First-principles data

Task: estimate the HSE06@PBE result for ordered W0.75Mo0.25O3 in P4/mmm (+1% (110) biaxial strain).
Answer: calculated Eg^dir 1.879 eV

Task: estimate the GGA-PBE result for RhCuAl2 in P4mm (+1% biaxial strain in the (001) plane).
Answer: lattice parameter a 3.292 Å, c-axis lattice parameter 5.237 Å, crystallographic density Dx 6.448 g/cm3, avg. NN distance rNN 2.550 Å, minimum distance from Cu to its nearest neighbors 2.551 Å and longest Cu bond length in the first coordination shell 2.802 Å

Q: What does CHGNet 0.3.0+D3(BJ) (machine-learned potential) give for 4H-zinc sulfide (+1.5% (0001) biaxial strain)?
A: The average volume per atom is 20 Å³/atom.
Experiment gives unstrained ZnS (4-layer polytype, P63mc) a volume of 19.81 Å³/atom (diffraction).

Q: What does SevenNet-0 (machine-learned potential) give for PbLaAlO4 in I4mm?
A: The average volume per atom is 13 Å³/atom.